TiIr (space group Pm-3m) | SevenNet-0 (machine-learned potential) | volume 15.2 Å³ per atom; vs expt.: TiIr (P4/mmm): volume 14.74 Å³/atom (diffraction)
MnRh2Ga (space group Fm-3m) | OFR2 | volume 13.4 Å³ per atom
Sc3Pt2Ga (space group Immm), +1% biaxial strain parallel to (010) | PBEsol | volume 18.5 Å³ per atom
MnFePd2Ni4 (space group P4/mmm), -0.5% biaxial strain parallel to (001) | PBEsol | volume 11.9 Å³ per atom
Zn2HgSSe2 (space group Cmc2_1) | MACE-MPA-0 (machine-learned potential) | volume 24.6 Å³ per atom
MnAl (space group Pm-3m) | LDA | volume 12.0 Å³ per atom
La2Y3LuO9 (space group P3m1), +0.8% biaxial strain parallel to (10-10) | HSE06 | volume 14.4 Å³ per atom
LaFeO3 (space group R-3c) | SOGGA | volume 11.1 Å³ per atom; vs expt.: LaFeO3 (Pnma): volume 12.11 Å³/atom (diffraction)
Ca2MnO3Br (space group P4/nmm) | r2SCAN+D3(BJ) (remark: not the ground state) | volume 15.2 Å³ per atom
Y3Pd2Cd (space group P4/mmm) | r²SCAN | volume 22.9 Å³ per atom
CsTlSe (space group P4/nmm) | HSE06 | volume 39.5 Å³ per atom
HfCoGa5 (space group P4/mmm) | PET-OMat-S (machine-learned potential) | volume 16.2 Å³ per atom
HfSnO4 (space group Cmmm) | TM | volume 12.4 Å³ per atom
WPt7 (space group Fm-3m) | OFR2 | volume 15.1 Å³ per atom
Ba2Ir2Al7Sn (space group P2/m) | MACE-MPA-0 (machine-learned potential) | volume 22.4 Å³ per atom
ThCr2Si2-type BaPd2As2, external pressure of 4.5 GPa | OFR2 | volume 19.8 Å³ per atom
Mn5Pb2Al (space group I4/mmm) | r²SCAN (remark: doubtful) | volume 18.1 Å³ per atom
NbCoCu4 (space group F-43m) | BLYP | volume 13.4 Å³ per atom
K2Li2HfS4 (space group C2/m) | PBEsol | volume 20.8 Å³ per atom
Zn3SnHg2S6 (space group P1) | HSE06 | volume 23.7 Å³ per atom
LaIr2GeSi (space group I4mm) | AM05 | volume 17.7 Å³ per atom
SrFeRhAs2 (space group F222), ordered, space group F222 | PET-OMat-S (machine-learned potential) | volume 19.4 Å³ per atom
CsSrH3 (space group Pm-3m), +2% uniaxial deformation along [001] | PET-OMat-S (machine-learned potential) | volume 23.7 Å³ per atom
Cs2Cd2PBi (space group P4mm) | LDA | volume 31.0 Å³ per atom